Benchmark for Cs2KMnF6 (Fm-3m)

Lattice constant a
- calculated, BLYP: 9.307 Å
- calculated, r²SCAN: 9.029 Å
- calculated, SCAN: 8.993 Å
- calculated, rev-vdW-DF2: 9.044 Å
- calculated, BEEF-vdW: 9.339 Å
- calculated, PBE+D3: 9.113 Å
- calculated, PBE: 9.202 Å
- calculated, vdW-DF3-opt2: 9.004 Å
- calculated, AM05: 9.103 Å
- calculated, PBEsol: 8.992 Å
- calculated, optB86b-vdW: 9.028 Å
- calculated, revPBE+D3: 9.245 Å
- calculated, optB88-vdW: 9.037 Å
- calculated, RPBE: 9.474 Å
- lab: 9.067 Å (single crystal, single-crystal X-ray diffraction)